Compound; Space group; Case; measured; Functional; Remark; Result
YAu2Al; P6_3/mmc; -; -; r2SCAN; -; bulk modulus B 113 GPa
HfNb3C4; Pm-3m; -; -; r2SCAN; -; "rms Fermi velocity 7.85 10⁵ m/s; plasma frequency for light polarized along a 6.62 eV; Drude plasma frequency for E ∥ b 6.62 eV; ωp,c 6.62 eV"
CuZn2AlSe4; I-42m; -; -; TASK; -; theoretical direct–fundamental bandgap difference (TASK) 0.00 eV
NdGaC; C2/m; -; -; r2SCAN; -; "shear elastic modulus 54 GPa; modulus of elasticity 134 GPa"
ZnIn2SnP4; I-4; -; -; r²SCAN+rVV10; -; ΔEf -0.31 eV per atom
scheelite-type calcium molybdate; -; -; -; r²SCAN with independent particles and HSE06's gap, where absorption reaches 1 per μm; -; optical absorption edge taken at α = 1 μm⁻¹ 5.33 eV
Ca2LaRuO6; Pc; -; -; r²SCAN, with HSE06's ε∞; -; "ω_max(Γ) with LO–TO splitting 712 cm-1; birefringence in the static limit 0.628"
SrSbO2Cl; Cmcm; (130) surface; -; r²SCAN+rVV10; -; surface energy 0.55 J m-2
Ag4HgGe2S7; Cc; -; -; r2SCAN; without LO-TO splitting; highest Γ-point phonon frequency 413 cm-1
Rb2In2As2O; C2/m; -; -; r²SCAN+rVV10; -; "shear elastic modulus 20 GPa; modulus of elasticity 50 GPa"
Zr6IrSb2; P-62m; -; -; Ziman's formula (on r²SCAN's electron-phonon coupling, with PBEsol's spin-orbit correction); -; (1/ρ)(dρ/dT) of the phonon-limited resistivity at 300 K in r2SCAN with any SOC correction 0.354 % per K
CaIn7; Fm-3m; -; -; r2SCAN; -; resistivity ρ at 300 K 22.4 uOhm cm
Pd2In3(11-20); P-3m1; -; -; r²SCAN+rVV10; -; work function 4.54 eV
ordered In0.5Ga0.5Bi; P-4m2; -; -; PBEsol; -; "shear elastic modulus 17 GPa; modulus of elasticity 44 GPa"
Ag3NbTe4; P-43m; -; -; Meep, on r²SCAN+rVV10 with the gap of HSE06; -; "WGP extinction ratio at λ = 365 nm 14.9 dB; wire-grid pass-axis transmission (365 nm) 71 %"
ordered Hg0.5Cd0.5Te; R3m; -; -; r²SCAN+rVV10; -; average volume per atom 34.7 Å^3/atom
MgFeGe2O6; C2/c; -; -; r²SCAN+U; -; bulk modulus B 121 GPa
ordered Sb2Te1.5S1.5; R3m; -; -; r²SCAN+D4; -; bulk modulus B 30 GPa
KCuZnTe2; Cm; no spin; -; r²SCAN+rVV10; -; ΔEf -0.62 eV per atom
La5Ir2; C2/c; -; -; r2SCAN; the magnetic order is undecided; net magnetization 0.05 μB per atom
3R-molybdenum diselenide; R3m; -; MoSe2 (P63/mmc): smallest direct gap 1.54 eV (spectroscopic ellipsometry); HSE06; -; theoretical smallest direct gap 1.92 eV
Ca2AgIn; Pmma; -; -; r2SCAN; -; theoretical electronic band gap 0.00 eV
TiRu6P4; P-6m2; -; -; r²SCAN, from the Fermi surface; -; mean intraband plasma frequency 2.72 eV
Zr4InN2; P63/mmc; -; -; r2SCAN; -; "crystallographic density Dx 7.05 g/cm³; decomposition energy (negative if stable) 36 meV per atom; E_coh per atom 6.23 eV per atom; total DOS at the Fermi energy 0.68 per eV per atom"
Rb2NaMnF6; I4/mmm; -; -; HSE06; -; ΔEf -2.90 eV per atom
Mg6Rh5Au; Cmmm; -; -; Eliashberg theory (on r²SCAN's linear response, with PBEsol's spin-orbit correction); -; "Sommerfeld coefficient γ (r2SCAN, SOC-corrected where applicable) 13.69 mJ/(mol K²); Tc (anisotropic Eliashberg, r2SCAN, any SOC correction included) 0.0 K; electron-phonon coupling strength from r²SCAN with any correction for spin-orbit interaction 0.16; isotropic Eliashberg Tc (r2SCAN, SOC-corrected where applicable) 0.0 K; λ × mean-squared phonon energy 59 meV²; logarithmic moment ω_log of the Eliashberg spectral function at the r2SCAN level, after any spin-orbit correction 14.9 meV"
Ba2CaTeO6; Fm-3m; -; -; HSE06; -; theoretical electronic band gap 5.28 eV
Sr4Cu2O7; C2/m; temperature: 900, bands: hse06, carriers: electrons, doping: 19; -; strained cells' stresses (r²SCAN+U); -; longitudinal (P-wave) modulus fed into AMSET 124 GPa
SrSm2O4; Fd-3m; temperature: 600; -; HSE06; -; "HSE06 BTE lattice thermal conductivity κL in the best-conducting direction at 600 K 5.59 W/mK; directionally averaged lattice thermal conductivity κL of the isotopically pure crystal at 600 K from the HSE06 phonon BTE 5.63 W/mK; τ_4ph⁻¹/τ_tot⁻¹ for heat-carrying phonons at T = 600 K (HSE06, Boltzmann equation) 8.0 %; phonon mean-free-path at a normalised accumulated thermal conductivity of 0.5 at 600 K (Peierls–Boltzmann equation, HSE06) 60.3 nm; lattice thermal conductivity along the a axis at 600 K from the Boltzmann transport equation with HSE06 5.59 W/mK; κph,b (600 K, HSE06 BTE) 5.59 W/mK"
Hf4ON; P21/c; -; -; r²SCAN with the coupling to phonons; -; r2SCAN Sommerfeld coefficient 8.54 mJ/(mol K²)
Li8Mg; R-3; -; -; r2SCAN; -; "crystallographic density Dx 0.71 g/cm³; decomposition energy (negative if stable) 3 meV per atom; E_coh per atom 1.60 eV per atom; total DOS at the Fermi energy 0.50 per eV per atom"
Zr2Mo2C3; C2/m; spin-orbit: if heavy; -; r2SCAN; -; "logarithmic moment ω_log of the Eliashberg spectral function at the r2SCAN level, after any spin-orbit correction 27.9 meV; clean-limit London penetration depth 60 nm; clean-limit coherence length (r2SCAN, with any SOC correction) 210 nm; r2SCAN pairing gap variation over the Fermi surface, with spin-orbit correction if any 38 %; electron–phonon coupling constant times mean square phonon energy (r2SCAN, including any spin–orbit correction) 834 meV²"